Simulation summary

We ran DFT-r2SCAN on SrGa2Ge2 (P-3m1) and found that its volume is 23 Å³ per atom.
We ran DFT-r2SCAN on UON (Pnma) and found that its volume is 12 Å³ per atom.
We ran r2SCAN+rVV10 on RbGaS3 (P21/c) and found that its volume is 27 Å³ per atom.
When La₂YbO₄ (R3̄m) is calculated with DFT-PBE, the volume is 16 Å³ per atom.
When Cu₄Mg₅S₇ (P3̄m1) is calculated with DFT-r2SCAN, the volume is 16 Å³ per atom.
We ran r2SCAN+rVV10 on Zn₄MnO₂N₃ (P1) and found that its volume is 11 Å³ per atom.
We ran r2SCAN+U+rVV10 on CoI₂ (I4̄2d) and found that its volume is 36 Å³ per atom.
When Cd₂SiTe₄ (I4̄) is calculated with DFT-r2SCAN, the volume is 33 Å³ per atom.
When NaGdTiO₄ (Pnma) is calculated with r2SCAN+U, the volume is 15 Å³ per atom.
When Cs₂RbYF₆ (Fm3̄m) is calculated with DFT-PBE, the volume is 24 Å³ per atom. In the lab, it shows a volume of 22.29 Å³/atom (diffraction).
We ran DFT-r2SCAN on Cu₂GeP₂ (I4̄2d) (non-spin-polarized) and found that its volume is 16 Å³ per atom.
When CaMn₂O₄ (C222₁) is calculated with r2SCAN+U+rVV10, the volume is 11 Å³ per atom. As measured, CaMn2O4 (Pbcm) has a volume of 10.89 Å³/atom (293 K, diffraction).
When Ce₂W₉O₂₇ (R3̄) is calculated with DFT-r2SCAN, the volume is 13 Å³ per atom.
When Li2MnF4 (C2/c) is calculated with r2SCAN+U+rVV10, the volume is 11 Å³ per atom.
When Mg₂S₅ (Pc) is calculated with DFT-r2SCAN, the volume is 20 Å³ per atom.
When Mn3Sn (Pm-3m) is calculated with DFT-r2SCAN, the volume is 17 Å³ per atom. Experimentally, Mn3Sn (P63/mmc) has a volume of 15.77 Å³/atom (diffraction).
When Cu3Mn3Ta2O12 (Cm) is calculated with DFT-r2SCAN, the volume is 10 Å³ per atom.
We ran r2SCAN+rVV10 on TlYZr₃S₈ (R3̄m) and found that its volume is 28 Å³ per atom.
We ran DFT-PBE on Mo₉P (Amm2) and found that its volume is 16 Å³ per atom.
When Li₃Co₂(PO₄)(P₂O₇) (P1) is calculated with r2SCAN+U, the volume is 12 Å³ per atom.
When BaMg₂Bi₂ (P3̄m1) is calculated with DFT-PBE, the volume is 35 Å³ per atom. In experiments on BaMg2Bi2 (P-3m1), the volume is 33.63 Å³/atom (diffraction).
When RbPbLu4Te4 (P63/mmc) is calculated with DFT-r2SCAN, the volume is 32 Å³ per atom.
We ran r2SCAN+rVV10 on K₃O(N₃) (P4/mbm) and found that its volume is 19 Å³ per atom.
We ran r2SCAN+U on Tl₂ScCrF₆ (I4/mmm) and found that its volume is 17 Å³ per atom.
We ran DFT-PBE on CsMgAlF₆ (Imma) and found that its volume is 15 Å³ per atom.
When Na2LiBr3 (Cmc21) is calculated with DFT-PBE, the volume is 27 Å³ per atom.
We ran DFT-r2SCAN on UBN (Cmcm) (non-spin-polarized) and found that its volume is 11 Å³ per atom. Experimentally, UBN (Cmcm) has a volume of 11.75 Å³/atom (diffraction).
When NbNiAs (Pnma) is calculated with DFT-PBE, the volume is 14 Å³ per atom.
We ran r2SCAN+rVV10 on Ca₂Sc₂S₅ (Cmcm) and found that its volume is 21 Å³ per atom.
We ran r2SCAN+rVV10 on TlSbTe₂ (P1̄) and found that its volume is 34 Å³ per atom. Experimentally, TlSbTe2 (R-3m) has a volume of 32.93 Å³/atom (diffraction).
When LiMoF₄ (P2₁/c) is calculated with r2SCAN+U, the volume is 12 Å³ per atom.
When CaRuRhZn₃ (P6/mmm) is calculated with DFT-r2SCAN, the volume is 17 Å³ per atom.